Simulation summary

[r²SCAN+U with independent particles and HSE06's gap, where absorption reaches 1 per μm] inverse spinel NiFe2O4 (Imma), gap: HSE06, wavelength: 589, thickness: 50 (remark: by direct transitions alone, 0.56 eV above the indirect gap): photon energy at which absorption reaches 1 per μm = 3.15 eV
[PBEsol, with HSE06's band energies] ordered Ba0.2Sr0.8O (#12): acoustic phonons' share of the electrons' resistance, to the nearest 5% = 0.00 %, momentum relaxation time of electrons = 16 fs, electron mobility from full matrix elements, along the best axis = 64 cm²/(V s), size of the Seebeck coefficient with 10¹⁸ electrons per cm³, by that model = 440 μV/K, electrons' density-of-states mass on HSE06's bands = 0.73 mₑ, weighted electron mobility, the mobility times the density-of-states mass to the power 3/2 = 33 cm²/(V s)
[r²SCAN+U] Cu3 Fe4 O12 Sm1 (#204): shear modulus = 103 GPa, Young's modulus = 266 GPa
[r²SCAN+U] beta-Na2CuP2O7: formation energy = -2.3 eV per atom
[DFT (r2SCAN)] Ge2 N3 Na1 (#36): volume = 12 Å³ per atom
[DFT (r2SCAN)] As2TeSe2 (C2/m): density = 5.24 g/cm³, energy above competing phases = 14 meV/atom, cohesive energy = 2.70 eV/atom
[phonons at Γ and the response to a field (r²SCAN)] diopside-type CaMgGe2O6: static permittivity, as AMSET was given it = 8.9, polar phonon's effective energy = 65 meV
[Meep, on r²SCAN] As7 La2 Pd12 (#147): wire-grid extinction ratio at 193 nm = 22.7 dB, wire-grid transmittance at 193 nm = 28 %
[phonons alone in r²SCAN, at 300 K] Pd3 Se8 (#148): mean free path of electrons at 300 K in r2SCAN, with any correction for spin-orbit coupling = 2.9 nm, phonon-limited resistivity at 300 K in r2SCAN, with any correction for spin-orbit coupling = 97.85 μΩ cm
[DFT (r2SCAN)] high-pressure clinoenstatite (MgSiO3) (C2/c): volume = 10 Å³ per atom [lab value: MgSiO3 (Pbca): volume = 10.42 Å³/atom (diffraction)]
[perturbation theory (r²SCAN)] Rb1 Sb1 (#19): electronic permittivity, as AMSET was given it = 6.9
[DFT (r2SCAN)] Bi1 Sc2 Tm1 (#123): shear modulus = 24 GPa, Young's modulus = 64 GPa
[r²SCAN, for the best-conducting or the mean polarisation] Li4Pd3 (R-3m): energy of the lowest plasmon for the best-conducting or the mean polarisation = 7.31 eV
[DFT (r2SCAN)] B3 Cu2 Ir4 (#38): shear modulus = 107 GPa, Young's modulus = 283 GPa
[r²SCAN+rVV10] Ta3W2Mo4 (P-3m1): formation energy = -0.1 eV per atom
[r²SCAN+U+rVV10] Li8Fe4O11 (P1): lowest optical vibration = 121 cm⁻¹
[r²SCAN+rVV10] Ca1 Ga2(20-23) (#194): surface energy = 1.2 J/m²
[Meep, on r²SCAN] Al3 Ru1 Si2 Y3 (#189), gap: HSE06: mask's difference in best focus between two pitches = 10.0 nm, contrast of the mask's dense lines = 92.6 %
[DFT (r2SCAN)] Au2 Pd5 (#12) (remark: the magnetic order is undecided): largest atomic moment = 0.27 μB, magnetisation = 0.13 T, size of the spin polarisation at Fermi level = 58 %, lead of parallel spins over the best other order = 4 meV per magnetic atom
[hybrid DFT (HSE06)] Hf2(CN2)N2 (P-3m1): volume = 12 Å³ per atom
[Boltzmann equation in r²SCAN+rVV10] Au1 Te3 Y4 (#166), temperature: 300: mean width of the phonons, as a share of their frequency, at 300 K by the Boltzmann equation in r2SCAN = 1.49 %, share of the lattice thermal conductivity that is tunnelling between modes at 300 K by the Boltzmann equation in r2SCAN = 6.64 %
[DFT (r2SCAN)] As1 Cd1 P1 Sn1(001) (#24), another termination (remark: may be polar): surface energy = 1.1 J/m²
[r²SCAN0] Ba2 Lu1 O6 Sb1 (#225): volume = 14 Å³ per atom
[DFT (r2SCAN)] C2 N3 Zr8 (#12): shear modulus = 96 GPa, Young's modulus = 245 GPa
[DFT (r2SCAN)] Cr1 Ge1 O4 (#109), temperature: 900 (remark: without scattering by electrons or spins): lattice thermal conductivity in its best direction at 900 K by the Boltzmann equation in r2SCAN = 9.25 W/(m K), mean lattice thermal conductivity with one isotope of each element at 900 K by the Boltzmann equation in r2SCAN = 7.93 W/(m K), lattice thermal conductivity along a at 900 K by the Boltzmann equation in r2SCAN = 7.20 W/(m K), lattice thermal conductivity along b at 900 K by the Boltzmann equation in r2SCAN = 7.20 W/(m K), lattice thermal conductivity along c at 900 K by the Boltzmann equation in r2SCAN = 9.25 W/(m K)
[DFT (r2SCAN)] CsCl-type MnHg(111) (remark: perhaps lowered by a distortion): surface energy = 1.0 J/m²
[r²SCAN+U] Cu1 O12 V5 (#5) (remark: the magnetic order is undecided): net magnetic moment = 0.1 μB per atom
[phonons at Γ and the response to a field (r²SCAN+rVV10)] orthorhombic zinc tin nitride (#33), temperature: 600, carriers: holes, doping: 19: static permittivity, as AMSET was given it = 12.4, polar phonon's effective energy = 74 meV
[DFT (r2SCAN)] Ga1 Nb4 Ni1 (#124): shear modulus = 104 GPa, Young's modulus = 264 GPa
[DFT (r2SCAN)] Bi4 Mg1 O9(111) (#13): surface energy = 0.6 J/m²
[r²SCAN+rVV10] Al1 C1 Ta3 (#63): spin polarisation of the current, negative for the minority spin = 0.00 %, root-mean-square Fermi velocity = 4.68 10⁵ m/s, lowest plasma frequency of any direction = 2.37 eV, resistivity times mean free path = 18.5 10⁻¹⁶ Ω m², resistivity times mean free path, along the best axis = 14.3 10⁻¹⁶ Ω m², resistivity times mean free path, along the worst axis = 39.4 10⁻¹⁶ Ω m²
[r²SCAN+U] NiMn2V3(AsO4)6 (R3): free path beyond which half of the heat is carried at 300 K by the Boltzmann equation in r2SCAN+U = 27.9 nm, share of the heat-carrying phonons' scattering that is by four-phonon collisions at 300 K by the Boltzmann equation in r2SCAN+U = 21.3 %